DFT results

Q: What does DFT (PBE) give for a two-dimensional structure of TiMo₃S₆Se₂ (biaxial in-plane strain ε = +3%) (remark: doubtful: the gap is so narrow that the bands may be crossed or inverted)?
A: The computed direct band gap is 0.164 eV.

Q: What does DFT (PBE) give for wurtzite CdTe (P6₃mc)?
A: The hole conductivity effective mass (directional harmonic mean) is 0.168 m0, the polycrystalline shear modulus in the Voigt-Reuss-Hill approximation is 12.99 GPa, the VRH-averaged elastic modulus E is 34.68 GPa, the stiffness matrix element C11 is 53.37 GPa and the stiffness matrix element C12 is 28.35 GPa.
In the lab, CdTe (F-43m) shows a hole mass of 0.72 m_e and a shear modulus of 14.2 GPa. In the lab, CdTe (zincblende, F-43m) shows a Young's modulus of 37 GPa.

Q: What does DFT (PBE) give for MnFeAs (P-62m) (+1.5% biaxial strain in the (10-10) plane, other dimensions held)?
A: The largest local magnetic moment (spin contribution) is 3.134 Bohr magnetons and the mean in-plane stress σ_∥ (positive = tensile) is 4.893 GPa.
As measured, unstrained MnFeAs (P4/nmm) has an ordered moment of 3.6 μB (for Mn, neutron diffraction).

Task: estimate the SCAN result for ZrSiO₄ (P2/c) (P = 8 GPa).
Answer: computed direct band gap 4.356 eV

Task: estimate the DFT-LDA result for ordered Ti₀.₅Zr₀.₅Ge (P-6m2).
Answer: heat of formation -0.49 eV per atom

Q: What does DFT (PBEsol) give for SiSn (P63/mmc)?
A: The atomic volume is 26.8 Å^3/atom.

Task: estimate the PET-MAD-S 1.6 (machine-learned potential) result for Li₂NbBiO₆ (R-3).
Answer: atomic volume 11.1 Å^3/atom

Task: estimate the DFT (PBE) result for zinc-blende GaAs (P = 4 GPa) (remark: doubtful).
Answer: atomic volume 22.7 Å^3/atom
Experimentally, GaAs (F-43m) at ambient pressure has a volume of 22.59 Å³/atom (diffraction).